DFT results

DFT-HSE06 predicts that tetragonal Na5AsO4Te (P4/nmm) has a D_calc of 2.854 g/cm3, a nearest-neighbor distance averaged over all atoms of 2.087 Å, a cell parameter a of 7.450 Å, a lattice parameter c of 7.996 Å and a mean nearest-neighbour (NN) distance of arsenic for a coordination number of 4 of 1.689 Å.
DFT-HSE06 gives tetragonal Ba8Sb3AsH4 (I4mm) a D_calc of 5.130 g/cm3, a nearest-neighbor distance averaged over all atoms of 2.834 Å, a cell parameter a of 7.214 Å, a lattice parameter c of 19.19 Å, a mean nearest-neighbour (NN) distance of antimony for a coordination number of 14 of 3.756 Å and a mean nearest-neighbour (NN) distance of arsenic for a coordination number of 14 of 3.718 Å.
DFT-r2SCAN predicts that orthorhombic Cu6AsPS4Se4 (Amm2) has a D_calc of 5.031 g/cm3, a nearest-neighbor distance averaged over all atoms of 2.253 Å, a cell parameter a of 7.539 Å, a cell parameter along the b axis of 7.659 Å, a lattice parameter c of 10.65 Å and a mean nearest-neighbour (NN) distance of arsenic for a coordination number of 4 of 2.332 Å.
HSE06+D3 predicts that triclinic ZrTiSe6 (P-1) has a D_calc of 5.545 g/cm3, a nearest-neighbor distance averaged over all atoms of 2.471 Å, a cell parameter a of 6.445 Å, a cell parameter along the b axis of 6.476 Å, a lattice parameter c of 10.19 Å and a mean nearest-neighbour (NN) distance of zirconium for a coordination number of 8 of 2.755 Å.
DFT-r2SCAN gives hexagonal Hf6CrSnPb (P-6) a D_calc of 12.64 g/cm3, a nearest-neighbor distance averaged over all atoms of 2.821 Å, a cell parameter a of 7.953 Å, a lattice parameter c of 3.475 Å, a mean nearest-neighbour (NN) distance of tin for a coordination number of 9 of 3.031 Å and a mean nearest-neighbour (NN) distance of lead for a coordination number of 9 of 3.085 Å.
DFT-HSE06 gives Ag4Zn4AlGa3Te12 (P1) a D_calc of 5.619 g/cm3, a nearest-neighbor distance averaged over all atoms of 2.648 Å, a cell parameter a of 7.683 Å, a cell parameter along the b axis of 9.808 Å, a lattice parameter c of 9.811 Å and a mean nearest-neighbour (NN) distance of gallium for a coordination number of 4 of 2.654 Å.
DFT-r2SCAN gives Y4PoTe3 (Pm-3m) a D_calc of 6.572 g/cm3, a nearest-neighbor distance averaged over all atoms of 3.105 Å, a cell parameter a of 6.209 Å, a mean nearest-neighbour (NN) distance of polonium for a coordination number of 6 of 3.105 Å and a mean nearest-neighbour (NN) distance of tellurium for a coordination number of 6 of 3.105 Å.
DFT-r2SCAN predicts that cubic Sr2CaRuO6 (Fm-3m) (remark: not the ground state) has a D_calc of 4.976 g/cm3, a nearest-neighbor distance averaged over all atoms of 2.128 Å, a cell parameter a of 8.196 Å and a mean nearest-neighbour (NN) distance of strontium for a coordination number of 12 of 2.902 Å.
DFT-r2SCAN gives orthorhombic GeCSi6 (Cmm2) a D_calc of 2.801 g/cm3, a nearest-neighbor distance averaged over all atoms of 2.139 Å, a cell parameter a of 3.683 Å, a cell parameter along the b axis of 9.043 Å, a lattice parameter c of 9.013 Å and a mean nearest-neighbour (NN) distance of germanium for a coordination number of 4 of 2.263 Å.
DFT-r2SCAN gives Rb4In4PoTe3 (Cm) a D_calc of 4.776 g/cm3, a nearest-neighbor distance averaged over all atoms of 3.211 Å, a cell parameter a of 9.068 Å, a cell parameter along the b axis of 11.04 Å, a lattice parameter c of 9.934 Å and a β angle of the conventional unit cell of 103.2 degrees.
DFT-HSE06 gives monoclinic Sr2Ca2Mg2P2BiSb (Cm) a D_calc of 3.990 g/cm3, a nearest-neighbor distance averaged over all atoms of 2.809 Å, a cell parameter a of 16.84 Å, a cell parameter along the b axis of 4.440 Å, a lattice parameter c of 7.755 Å and a β angle of the conventional unit cell of 90.29 degrees.
DFT-r2SCAN predicts that monoclinic V3S4 (C2/m) has a D_calc of 4.274 g/cm3, a nearest-neighbor distance averaged over all atoms of 2.357 Å, a cell parameter a of 12.68 Å, a cell parameter along the b axis of 3.264 Å, a lattice parameter c of 5.838 Å and a β angle of the conventional unit cell of 115.3 degrees. In the lab, it shows a = 12.599, b = 3.282, c = 5.867 Å (diffraction, on the paper's own axes).
DFT-r2SCAN gives orthorhombic VAlFe2 (F222) (remark: doubtful) a D_calc of 6.258 g/cm3, a nearest-neighbor distance averaged over all atoms of 2.493 Å, a mean nearest-neighbour (NN) distance of aluminum for a coordination number of 12 of 2.620 Å and a mean nearest-neighbour (NN) distance of iron for a coordination number of 12 of 2.620 Å.
DFT-r2SCAN gives ZrTiNb2Ni4Si8 (I4mm) a D_calc of 5.806 g/cm3, a nearest-neighbor distance averaged over all atoms of 2.439 Å, a cell parameter a of 5.071 Å, a lattice parameter c of 17.44 Å, a mean nearest-neighbour (NN) distance of titanium for a coordination number of 12 of 2.799 Å and a mean nearest-neighbour (NN) distance of zirconium for a coordination number of 12 of 2.804 Å.
DFT-r2SCAN gives triclinic Pd4AlGaS6 (P1) a D_calc of 5.146 g/cm3, a nearest-neighbor distance averaged over all atoms of 2.265 Å, a cell parameter a of 6.453 Å, a cell parameter along the b axis of 6.515 Å, a lattice parameter c of 6.639 Å and a mean nearest-neighbour (NN) distance of gallium for a coordination number of 4 of 2.313 Å.
DFT-HSE06 gives tetragonal SiGeO4 (I-4) a D_calc of 2.877 g/cm3 and a mean nearest-neighbour (NN) distance of silicon for a coordination number of 4 of 1.617 Å.
DFT-r2SCAN predicts that VCoNi2 (P4/mmm) has a D_calc of 8.788 g/cm3, a nearest-neighbor distance averaged over all atoms of 2.437 Å, a mean nearest-neighbour (NN) distance of cobalt for a coordination number of 12 of 2.477 Å and a mean nearest-neighbour (NN) distance of nickel for a coordination number of 12 of 2.477 Å.
DFT-r2SCAN predicts that CsRb3Ir2Cl2Br10 (Pmm2) has a D_calc of 4.762 g/cm3, a nearest-neighbor distance averaged over all atoms of 2.722 Å, a cell parameter a of 7.423 Å, a cell parameter along the b axis of 7.448 Å, a lattice parameter c of 10.37 Å and a mean nearest-neighbour (NN) distance of cesium for a coordination number of 12 of 3.737 Å.
DFT-HSE06 gives Mg2Cd2Zn4Te3Se5 (Pm) a D_calc of 4.926 g/cm3, a nearest-neighbor distance averaged over all atoms of 2.564 Å, a cell parameter a of 7.381 Å, a cell parameter along the b axis of 4.270 Å, a lattice parameter c of 14.26 Å and a β angle of the conventional unit cell of 100.1 degrees.
DFT-r2SCAN gives monoclinic Lu4Te3S2O2 (C2) a D_calc of 7.280 g/cm3, a nearest-neighbor distance averaged over all atoms of 2.411 Å, a cell parameter a of 6.415 Å, a cell parameter along the b axis of 13.53 Å, a lattice parameter c of 6.399 Å and a β angle of the conventional unit cell of 104.4 degrees.
DFT-HSE06 gives monoclinic Ba2ZnAsBi (P2_1/m) a D_calc of 5.681 g/cm3, a nearest-neighbor distance averaged over all atoms of 2.782 Å, a cell parameter a of 8.000 Å, a cell parameter along the b axis of 4.705 Å, a lattice parameter c of 10.12 Å and a β angle of the conventional unit cell of 106.7 degrees.
DFT-r2SCAN predicts that rhombohedral Al9NiPt5 (R3) has a D_calc of 9.074 g/cm3, a nearest-neighbor distance averaged over all atoms of 2.490 Å, a cell parameter a of 7.248 Å, a lattice parameter c of 15.41 Å, a mean nearest-neighbour (NN) distance of nickel for a coordination number of 11 of 2.631 Å and a mean nearest-neighbour (NN) distance of platinum for a coordination number of 11 of 2.685 Å.
DFT-r2SCAN gives tetragonal CoIr3Pt4Si4 (I-42m) a D_calc of 14.67 g/cm3, a nearest-neighbor distance averaged over all atoms of 2.330 Å, a cell parameter a of 5.371 Å, a lattice parameter c of 12.00 Å, a mean nearest-neighbour (NN) distance of cobalt for a coordination number of 12 of 2.614 Å and a mean nearest-neighbour (NN) distance of iridium for a coordination number of 12 of 2.702 Å.
DFT-r2SCAN gives tetragonal Mg3Zn3B2N6 (I4mm) a D_calc of 4.260 g/cm3, a nearest-neighbor distance averaged over all atoms of 1.724 Å, a cell parameter a of 4.346 Å, a lattice parameter c of 15.47 Å, a mean nearest-neighbour (NN) distance of magnesium for a coordination number of 4 of 2.174 Å and a mean nearest-neighbour (NN) distance of zinc for a coordination number of 4 of 2.174 Å.